DFT results

r2SCAN+U predicts that mercury(I) tungstate (Hg2WO4) (space group C2/c) has a cell volume per atom of 16.6 Å^3/atom.
r²SCAN predicts that EuAsO4 (space group Cmcm) has a cell volume per atom of 14.8 Å^3/atom. In the lab, EuAsO4 (I41/amd) shows a volume of 13.62 Å³/atom (295 K, diffraction).
r²SCAN gives NiOsO4 (space group Cmmm) a largest site-resolved magnetic moment of 1.43 μ_B, a magnetic polarization J of 0.18 T, a modulus of the electron spin polarization P(E_F) of 32 % and an energy gain of the FM state over the most stable alternative spin configuration of 28 meV per magnetic atom.
an optimally tuned hybrid with spin-orbit coupling gives lithium orthogermanate (Li4GeO4) (space group Cmcm) a theoretical E_gap of 7.86 eV.